DFT results

With WC, we obtain for cubic perovskite calcium titanate a volume of 11.4 Å³/atom. In experiments on CaTiO3 (Pnma), the volume is 11.18 Å³/atom (diffraction).
Calculations on Y2TaNbO8 (C2) (+2% biaxial strain parallel to (001)) with SevenNet-l3i5 (machine-learned potential) yield a volume of 13.0 Å³/atom.
Calculations on TlSe-type TlInS2 (I4/mcm) with DFT-LDA yield a calculated band gap of 0.52 eV. Measurements on TlInS2 (C2/c) find a band gap of 2.2 eV (indirect).
Calculations on Pt3Fe (Pm-3m) (on the lattice of Ni3Fe) with SCAN yield a density of states within about 0.2 eV of the Fermi level of 0.830 states/eV per atom and a largest spin moment on one atom of 3.088 μB. As measured, unstrained Pt3Fe (Cu3Au type, Pm-3m) has an ordered moment of 3.3 μB (for Fe, atomically ordered, neutron diffraction).
With PET-OMAD-S (machine-learned potential), we obtain for TaNbN2 (P3m1) a bulk modulus of 251 GPa.
Calculations on GaP (gallium phosphide) (R-3m) (-2.4% biaxial strain parallel to (10-10)) with DFT-LDA (remark: doubtful) yield a mean electron effective mass of 0.24 m_e. When GaP (F-43m) is measured, the electron mass is 0.25 m_e (n-type, cyclotron mass, B along [100], pulsed-field cyclotron resonance).
Calculations on TiW (Cmmm) (+3.6% shear strain between [010] and [100]) with PET-MAD-S 1.6 (machine-learned potential) (remark: without LO-TO splitting) yield a highest zone-center phonon frequency of 227 cm-1.
With DFT (PBEsol), we obtain for marcasite-type osmium diphosphide a density of 9.591 g/cm³, a mean distance to the nearest neighbour of 2.275 Å, a lattice constant a of 5.095 Å, a lattice constant b of 5.889 Å, a lattice constant c of 2.911 Å and a mean distance from the Os site to its 6 nearest neighbours of 2.364 Å. Experimentally, it has a density of 9.541 g/cm³ (x-ray) and a = 5.084, b = 5.874, c = 2.904 Å (120 K, diffraction, on the paper's own axes).
Calculations on NiO (Fm-3m) (+1.5% biaxial strain in the (001) plane, other dimensions held) with DFT-LDA (remark: not the ground state) yield a density of states within about 0.2 eV of the Fermi level of 0.915 states/eV per atom, a mean Fermi velocity of 4.092 10⁵ m/s, a spin polarisation near the Fermi level of -10.73 % and a largest spin moment on one atom of 0.399 μB. In experiments on unstrained NiO (rhombohedrally distorted rocksalt, antiferromagnetic, Fm-3m), the ordered moment is 1.9 μB (for Ni, 7.7 K, neutron powder diffraction).
Calculations on CdI2-type magnesium bromide (-1% biaxial strain parallel to (0001)) with DFT-LDA yield an energy relative to the unstrained cell of 1.192 meV/atom and a mean in-plane stress, positive in tension of -0.778 GPa.
Calculations on L12 PdCu3 (Pm-3m) (+2% biaxial strain parallel to (001)) with PET-OMat-S (machine-learned potential) yield a volume of 12.9 Å³/atom. In the lab, unstrained PdCu3 (Pm-3m) shows a volume of 12.56 Å³/atom (diffraction).
Calculations on ZnInAl (P4mm) with DFT (PBEsol) yield a lowest optical phonon at the zone centre (negative if imaginary) of 34.93 cm⁻¹.
With PET-OMat-S (machine-learned potential), we obtain for FeMnPdNi (Pmmm) a volume of 13.0 Å³/atom.
With r2SCAN meta-GGA, we obtain for TiGeSi2O8 (Immm) (+1% biaxial strain parallel to (100)) a longest distance from O to its first shell of neighbours of 1.983 Å and a strain normal to the (100) plane of -0.594 %.
Calculations on CaPd2As2 (I4/mmm) with DFT (PBE) yield a volume of 19.5 Å³/atom.
Calculations on NbTiGe2Si2 (F222) with MACE-MPA-0 (machine-learned potential) yield a shear modulus (Hill average) of 116.8 GPa and a Young's modulus (Hill average) of 285.6 GPa.
With DFT (PBE), we obtain for MgZnO2 (Cm) an energy relative to the P3m1 order of -0.434 meV/atom.
Calculations on SnPt2S6 (P-31m) (-2% biaxial strain parallel to (0001)) with PBE+D3(BJ) (remark: without LO-TO splitting) yield a highest zone-center phonon frequency of 341 cm-1.
With PBE+D3(BJ), we obtain for Cd8S5Se3 (P3m1) a calculated band gap of 0.65 eV.
With MACE-MPA-0 (machine-learned potential), we obtain for Cr2Te3 (R-3) (+1% biaxial strain in the (11-20) plane) an energy relative to the unstrained cell of 1.211 meV/atom and a mean in-plane stress, positive in tension of 0.744 GPa.
Calculations on chalcopyrite lithium indium telluride with DFT (PBEsol) yield a volume of 32.4 Å³/atom.
With DFT (PBE), we obtain for GaAl3P2As2 (Pm) (+2% (001) biaxial strain, out-of-plane dimension fixed) a lowest optical phonon at the zone centre (negative if imaginary) of 88.31 cm⁻¹, a mean electronic relative permittivity of 9.897 and a long-wavelength refractive index (mean over directions) of 3.146.
With DFT (PBE), we obtain for LiNbO3-type ZnTiO3 (R3c) (+1.5% uniaxial strain along [1-100]) a volume of 10.7 Å³/atom.
With r2SCAN meta-GGA, we obtain for CuNiF4 (Cmmm) a largest spin moment on one atom of 1.791 μB.
With rev-vdW-DF2, we obtain for MoAsI (P-6m2) a lattice constant a of 3.410 Å, a lattice constant c of 12.88 Å, a density of 7.625 g/cm³ and a mean distance to the nearest neighbour of 2.682 Å.
With r2SCAN meta-GGA, we obtain for ZnCdTe2 (P-4m2) (+3.6% (001) biaxial strain, out-of-plane dimension fixed) (remark: without LO-TO splitting) a highest zone-center phonon frequency of 152 cm-1.
With DFT (PBEsol), we obtain for InNbC2 (P63mc) a density of 6.312 g/cm³, a mean distance to the nearest neighbour of 2.050 Å, a lattice constant a of 3.533 Å, a lattice constant c of 11.28 Å and a mean distance from the Nb site to its 4 nearest neighbours of 2.074 Å.
With r2SCAN meta-GGA, we obtain for HfZr3O8 (C222) (-1.5% biaxial strain parallel to (100)) a mean electron effective mass of 0.62 m_e.
Calculations on GaAl2PAs2 (P3m1) (at 6 GPa) with DFT (PBEsol) (remark: without LO-TO splitting) yield a highest zone-center phonon frequency of 451 cm-1.
With r2SCAN meta-GGA, we obtain for Mg2ZnO3 (P-6m2) (-0.5% biaxial strain in the (0001) plane) a volume of 11.0 Å³/atom.
Calculations on AlSb (aluminum antimonide) (F-43m) with r2SCAN meta-GGA (remark: without LO-TO splitting) yield a highest zone-center phonon frequency of 314 cm-1. Experimentally, it has a highest zone-centre phonon of 319 cm⁻¹ (infrared reststrahlen reflectivity).
Calculations on CoPt2Ni2Si4 (P3m1) (+0.5% strain applied along the [0001] axis) with r2SCAN meta-GGA yield a calculated band gap of 0.00 eV.